DFT results

Within RPBE, Fe2PtNi (P4/mmm) is found to have a near-Fermi-level density of states (DOS, window half-width ≈ 0.2 eV) of 0.664 states/eV per atom, an average Fermi velocity of 4.268 10⁵ m/s, a spin polarization near the Fermi level of -51.63 % and a highest spin moment of any atom of 2.874 μ_B.

Within rev-vdW-DF2, AuInNI (R3m, no. 160) (in the AuGaNI lattice) is found to have a near-Fermi-level density of states (DOS, window half-width ≈ 0.2 eV) of 0.618 states/eV per atom and an average Fermi velocity of 5.123 10⁵ m/s.

Within GGA-PBE, Au3Ag (Pmmn) is found to have a near-Fermi-level density of states (DOS, window half-width ≈ 0.2 eV) of 0.341 states/eV per atom.

PdAs2 (I4/mmm, no. 139) ((001) in-plane biaxial strain of +1.2%) was studied in PBE+D3(BJ), where its near-Fermi-level density of states (DOS, window half-width ≈ 0.2 eV) equals 0.408 states/eV per atom, its average Fermi velocity equals 7.978 10⁵ m/s, its strain energy per atom equals 2.015 meV/atom and its average in-plane stress (tensile positive) equals 1.558 GPa.

Within r²SCAN, Sn2SbAuSe5 (P3m1, no. 156) is found to have a near-Fermi-level density of states (DOS, window half-width ≈ 0.2 eV) of 0.420 states/eV per atom.

Within GGA-PBE, an ultrathin sheet of YCl is found to have a near-Fermi-level density of states (DOS, window half-width ≈ 0.2 eV) of 1.605 states/eV per atom.

ordered Ge0.5Si1.5C3 (Cm, no. 8) ((010) in-plane biaxial strain of +1.2%) was studied in r2SCAN+D3(BJ), where its near-Fermi-level density of states (DOS, window half-width ≈ 0.2 eV) equals 0.121 states/eV per atom.

LaFeO3 (Pm-3m) (at 6 GPa) was studied in GGA-PBEsol, where its near-Fermi-level density of states (DOS, window half-width ≈ 0.2 eV) equals 0.481 states/eV per atom, its spin polarization near the Fermi level equals -65.81 % and its highest spin moment of any atom equals 2.308 μ_B. In experiments on LaFeO3 (Pnma) at ambient pressure, the ordered moment is 4.6 μB (for Fe).

VSTe (P-3m1, no. 164) (in the MoSTe lattice) was studied in PBE+D3(BJ), where its near-Fermi-level density of states (DOS, window half-width ≈ 0.2 eV) equals 0.501 states/eV per atom, its spin polarization near the Fermi level equals -27.11 % and its highest spin moment of any atom equals 0.699 μ_B.

Within GGA-PBE, RbSn2PCl6 (P4/mmm, no. 123) ((100) in-plane biaxial strain of -1.2%) is found to have a near-Fermi-level density of states (DOS, window half-width ≈ 0.2 eV) of 1.404 states/eV per atom.

Within GGA-PBEsol, Cu is found to have a near-Fermi-level density of states (DOS, window half-width ≈ 0.2 eV) of 0.296 states/eV per atom, an average Fermi velocity of 10.98 10⁵ m/s, a Hill-averaged shear modulus GH of 58.90 GPa, a Young's modulus E in the Hill approximation of 158.0 GPa, an elastic stiffness coefficient c11 of 205.9 GPa and an elastic stiffness coefficient c12 of 145.9 GPa. In experiments on it, the shear modulus is 45 GPa (approximate), the Young's modulus is 130 GPa (soft), the C11 is 168.4 GPa (single crystal, 300 K) and the C12 is 121.4 GPa (single crystal, 300 K).

Zr3NbC4 (R-3m, no. 166) ((0001) in-plane biaxial strain of -1%) was studied in revTPSS, where its near-Fermi-level density of states (DOS, window half-width ≈ 0.2 eV) equals 0.266 states/eV per atom.

Si7C (P-43m, no. 215) ((111) in-plane biaxial strain of +1.6%) was studied in GFN1-xTB (tight binding), where its near-Fermi-level density of states (DOS, window half-width ≈ 0.2 eV) equals 0.140 states/eV per atom, its strain energy per atom equals 6.346 meV/atom and its average in-plane stress (tensile positive) equals 3.287 GPa.

Within GGA-PBEsol, Re3B (Cmcm, no. 63) is found to have a near-Fermi-level density of states (DOS, window half-width ≈ 0.2 eV) of 0.564 states/eV per atom.

TaNbN2 (P-6m2) was studied in GGA-PBEsol, where its near-Fermi-level density of states (DOS, window half-width ≈ 0.2 eV) equals 0.189 states/eV per atom, its average Fermi velocity equals 4.595 10⁵ m/s, its Hill-averaged shear modulus GH equals 216.9 GPa, its Young's modulus E in the Hill approximation equals 538.7 GPa, its elastic stiffness coefficient c11 equals 645.1 GPa and its elastic stiffness coefficient c12 equals 230.3 GPa.

Within GGA-PBE, CoPd (Pm-3m, no. 221) (remark: doubtful) is found to have a near-Fermi-level density of states (DOS, window half-width ≈ 0.2 eV) of 1.631 states/eV per atom and an average Fermi velocity of 2.395 10⁵ m/s.

Pb2Ti2P3Cl3 (P-6m2, no. 187) (external pressure of 1 GPa) was studied in GGA-PBE, where its near-Fermi-level density of states (DOS, window half-width ≈ 0.2 eV) equals 0.383 states/eV per atom.

An ultrathin sheet of PtSeTe (under an in-plane biaxial strain of +1%) was studied in r²SCAN, where its near-Fermi-level density of states (DOS, window half-width ≈ 0.2 eV) equals 0.264 states/eV per atom.

Ni3S2 (R32) was studied in GGA-PBE, where its near-Fermi-level density of states (DOS, window half-width ≈ 0.2 eV) equals 0.388 states/eV per atom.

Within r²SCAN, TiNb (R-3m, no. 166) (external pressure of 10 GPa) is found to have a near-Fermi-level density of states (DOS, window half-width ≈ 0.2 eV) of 1.401 states/eV per atom and an average Fermi velocity of 4.433 10⁵ m/s.

Within r²SCAN, ordered Ga2Se0.5Te2.5 (Cm, no. 8) (remark: doubtful) is found to have a near-Fermi-level density of states (DOS, window half-width ≈ 0.2 eV) of 0.250 states/eV per atom.

Within GGA-PBE, ordered W0.25Mo0.75 (R-3m, no. 166) (+2.4% axial strain along [1-100] at fixed cross-section) is found to have a near-Fermi-level density of states (DOS, window half-width ≈ 0.2 eV) of 0.595 states/eV per atom, an average Fermi velocity of 7.218 10⁵ m/s, a strain energy per atom of 11.13 meV/atom and a uniaxial stress (tension positive) of 9.496 GPa.

Sr2PNbO6 (P4/mmm, no. 123) was studied in GGA-PBEsol, where its near-Fermi-level density of states (DOS, window half-width ≈ 0.2 eV) equals 0.120 states/eV per atom.

ordered Zr0.5Hf0.5Si (Pmmm, no. 47) was studied in GGA-PBE, where its near-Fermi-level density of states (DOS, window half-width ≈ 0.2 eV) equals 0.480 states/eV per atom.

AuCuSn2 (Pnnm) (-1% uniaxial strain along [010]) was studied in r²SCAN, where its near-Fermi-level density of states (DOS, window half-width ≈ 0.2 eV) equals 0.304 states/eV per atom.

Within r²SCAN, TiN (+1.5% axial strain along [110] at fixed cross-section) is found to have a near-Fermi-level density of states (DOS, window half-width ≈ 0.2 eV) of 0.404 states/eV per atom and an average Fermi velocity of 7.337 10⁵ m/s.

ordered Hf0.5Ti0.5B (Pmn21, no. 31) was studied in DFT-LDA, where its near-Fermi-level density of states (DOS, window half-width ≈ 0.2 eV) equals 0.534 states/eV per atom.

VNbO4 (Cmmm, no. 65) was studied in optB88-vdW, where its near-Fermi-level density of states (DOS, window half-width ≈ 0.2 eV) equals 0.552 states/eV per atom, its spin polarization near the Fermi level equals 81.32 % and its highest spin moment of any atom equals 1.483 μ_B.

Within AM05, ordered VSi1.5Ge0.5 (Amm2, no. 38) (in the W2Si3Ge lattice) is found to have a near-Fermi-level density of states (DOS, window half-width ≈ 0.2 eV) of 0.442 states/eV per atom.

YNbPdZn (Pm) was studied in revPBE, where its near-Fermi-level density of states (DOS, window half-width ≈ 0.2 eV) equals 0.995 states/eV per atom and its average Fermi velocity equals 1.797 10⁵ m/s.

MnFeNi6 (P4/mmm, no. 123) (+1.6% [001] uniaxial strain) was studied in GGA-PBE, where its near-Fermi-level density of states (DOS, window half-width ≈ 0.2 eV) equals 0.745 states/eV per atom, its spin polarization near the Fermi level equals -40.04 %, its highest spin moment of any atom equals 3.379 μ_B, its strain energy per atom equals 1.498 meV/atom and its uniaxial stress (tension positive) equals 2.660 GPa.

Within GGA-PBEsol, B2 AuZn (Pm-3m) is found to have a near-Fermi-level density of states (DOS, window half-width ≈ 0.2 eV) of 0.233 states/eV per atom, an average Fermi velocity of 15.22 10⁵ m/s and a melting point of 833.5 K. Experimentally, it has a melting point of 744 °C.